| Formula | Space group | System | measured | Functional | Remark | Result |
|---|---|---|---|---|---|---|
| SrTiSn$_{2}$Si$_{2}$ | Amm2, #38 | - | - | PBE | - | calculated band gap 0.00 eV |
| TaSnSe$_{4}$ | - | 2D slab | - | PBE | - | lattice constant a 3.685 Å; lattice constant b 6.813 Å; mean distance to the nearest neighbour 2.633 Å; height between the outermost atoms 3.130 Å; shortest distance from Se to its first shell of neighbours 2.595 Å; longest distance from Se to its first shell of neighbours 2.816 Å |
| NaLaHf$_{2}$O$_{6}$ | I-42m, #121 | - | - | PBE | - | hole mass (harmonic mean over directions) 1.237 m_e |
| MoSnS$_{4}$ | Cmmm, #65 | - | - | PBEsol | - | formation energy -0.32 eV per atom |
| Ti3SiO8 | P2/m | - | - | SevenNet-l3i5 (machine-learned potential) | - | volume 10.0 Å³ per atom |
| ThGa$_{2}$ | P6/mmm, #191 | - | - | PBEsol | - | density of states within about 0.2 eV of the Fermi level 0.241 states/eV per atom; mean Fermi velocity 4.518 10⁵ m/s |
| NaCl-type barium sulphide | - | - | smallest direct gap = 3.94 eV (NaCl structure, 2 K, at X) | PBE | - | calculated smallest direct gap 2.286 eV |
| CuNiAs$_{2}$O$_{7}$ | P2$_{1}$, #4 | - | - | PBE+U | - | lattice constant a 5.176 Å; lattice constant b 8.488 Å; lattice constant c 7.252 Å; β of the conventional cell 110.5 ° |
| Cs$_{2}$SiS$_{4}$ | C2/m, #12 | fixed Cs$_{2}$SiSe$_{4}$ cell | - | PBEsol | - | calculated smallest direct gap 2.685 eV |
| LiBiMoO6 | Imma | - | - | PBEsol | - | hole mass (harmonic mean over directions) 3.672 m_e |
| rock-salt chromium mononitride | Fm-3m, #225 | - | volume = 8.92 Å³/atom (diffraction) | r2SCAN | not the ground state | volume 9.2 Å³ per atom |
| Mn$_6$YGe$_6$ | P6/mmm | - | a = 5.233, c = 8.153 Å | PBE | - | lattice constant a 5.189 Å; lattice constant c 8.131 Å |
| W | Fm-3m | - | W (Im-3m): volume = 15.85 Å³/atom (298 K, diffraction) | GFN1-xTB (tight binding) | - | volume 16.9 Å³ per atom |
| BaPbSn2O6 | Amm2 | -4.5% biaxial strain in the (100) plane, other dimensions held | - | r2SCAN | - | mean distance to the nearest neighbour 2.119 Å |
| Zr$_{4}$C$_{3}$Si | P6$_{3}$/mmc, #194 | - | - | PET-MAD-S 1.6 (machine-learned potential) | - | shear modulus (Hill average) 106.0 GPa; Young's modulus (Hill average) 263.5 GPa; elastic constant C11 310.5 GPa; elastic constant C12 109.4 GPa; elastic constant C13 113.9 GPa; elastic constant C33 250.5 GPa |
| NbPtSe$_{4}$ | P2/m, #10 | P = 6 GPa | - | LDA | - | density of states within about 0.2 eV of the Fermi level 0.684 states/eV per atom |
| SiGeN$_{2}$O | P2$_{1}$, #4 | under biaxial strain of +2% in the (100) plane, other dimensions fixed | - | PBEsol | - | hole mass (harmonic mean over directions) 4.132 m_e; energy relative to the unstrained cell 7.901 meV/atom; mean in-plane stress, positive in tension 5.165 GPa |
| NbWS$_{2}$Se$_{2}$ | - | 2D slab, +0.5% uniaxial strain along the shortest lattice vector | - | PET-OMat-S (machine-learned potential) | - | energy relative to the unstrained cell 0.307 meV/atom; uniaxial stress, positive in tension 0.516 N/m |
| antiferrodistortive strontium titanium oxide | - | (001)-plane biaxial strain: -1.2% | unstrained SrTiO3 (I4/mcm): volume = 11.84 Å³/atom (diffraction) | PBE | - | volume 12.0 Å³ per atom |
| Cd$_{10}$SSe$_{8}$Te | Cm, #8 | - | - | MS2 | - | calculated smallest direct gap 0.708 eV |
| Ge$_{3}$S$_{2}$Se | P-3m1, #164 | - | - | LDA | - | lowest optical phonon at the zone centre (negative if imaginary) -70.78 cm⁻¹ |
| WMo$_{3}$S$_{6}$Se$_{2}$ | P3m1, #156 | under biaxial strain of +3% in the (0001) plane, other dimensions fixed | - | PBE+D3(BJ) | - | mean distance to the nearest neighbour 2.446 Å; shortest distance from S to its first shell of neighbours 2.421 Å; longest distance from S to its first shell of neighbours 2.431 Å |
| InGa$_{3}$Al$_{2}$N$_{6}$ | Pm, #6 | -1% [010] uniaxial strain | - | r2SCAN | - | energy relative to the unstrained cell 1.059 meV/atom; uniaxial stress, positive in tension -2.789 GPa |
| WRe$_{2}$S$_{3}$Se$_{3}$ | - | 2D slab | - | PBE | - | calculated band gap 0.26 eV |